formula & symmetry & system & measured & theory & remark & result \\
\hline
LiCaAlF6 & No. 163 & +2% biaxial strain parallel to (0001) & - & DFT (PBE) & doubtful & harmonic average of the effective mass of holes over crystal directions 8.001 m_e \\
Heusler TiCo2Mn & - & - & - & DFT (PBEsol) & - & total magnetic moment per atom 1.22 Bohr magnetons per atom \\
MoSiC2 & No. 115 & +2% biaxial strain parallel to (001) & - & TPSS & - & electronic DOS in a window of about ±0.2 eV centered on the Fermi energy 0.664 states/eV per atom; average vF 3.932 10⁵ m/s \\
CaSb2O6 & Fm-3m & - & - & DFT (PBE) & doubtful & compression modulus 159 GPa \\
Ni2SeS & No. 187 & - & - & r2SCAN meta-GGA & - & volume per atom 14.2 Å3/atom \\
Sb2Te3 & No. 166 & - & shear modulus = 18 GPa (polycrystal, 300 K, resonant ultrasound), Young's modulus = 45 GPa (polycrystal, 300 K, resonant ultrasound) & PBE+D3(BJ) & - & arithmetic mean of the Voigt and Reuss shear moduli 25.19 GPa; Hill-averaged Young's modulus 62.55 GPa; C11 80.61 GPa; C12 20.55 GPa; C13 28.18 GPa; C33 52.65 GPa \\
PAsO4 & Pnma & -2.4% biaxial strain in the (001) plane & - & PBE+D3(BJ) & doubtful & lowest zone-centre optic mode frequency (negative when imaginary) 15.17 1/cm \\
InGaAs2 & No. 156 & -1% biaxial strain parallel to (10-10) & - & PET-OMat-S (machine-learned potential) & - & lowest zone-centre optic mode frequency (negative when imaginary) 42.21 1/cm \\
HfTe5 & - & sheet, +1.5% biaxial strain in its plane & - & r2SCAN meta-GGA & - & average distance from each atom to its closest neighbor 2.892 Å; thickness between the outermost atoms 5.354 Å; shortest bond length from Hf to its first coordination sphere 2.969 Å; first-shell Hf bond distance (max.) 2.998 Å \\
Fe3CoPd4Ni4 & No. 25 & +1.6% biaxial strain parallel to (001) & - & DFT (PBEsol) & - & first-shell Co bond distance (max.) 2.606 Å; εzz (z normal to the (001) plane) -1.789 % \\
HfPtS4 & P2/m & +1.2% biaxial strain in the (100) plane & - & LAK & - & theoretical band gap Eg 1.07 eV \\
Sr2ScCrO5 & No. 46 & - & - & r2SCAN meta-GGA & - & theoretical k-mesh bandgap (can be wider than the actual bandgap, values under 0.1 eV given as 0) 0.25 eV \\
NbWCN & No. 25 & (010)-plane biaxial strain: -4.5%, cell clamped out of plane & - & PET-OMat-S (machine-learned potential) & without LO-TO splitting & highest phonon wavenumber at q = 0 (without LO–TO splitting) 752 1/cm \\
Ba2Nb2O7 & No. 36 & - & - & SCAN & doubtful & harmonic average of the effective mass of holes over crystal directions 2.544 m_e \\
Ta2Nb2C3Si & R3m & - & - & MACE-MPA-0 (machine-learned potential) & - & lowest zone-centre optic mode frequency (negative when imaginary) 72.44 1/cm \\
GeSiO4 & Pc & +1.5% biaxial strain in the (001) plane & - & DFT-LDA & - & volume per atom 14.9 Å3/atom \\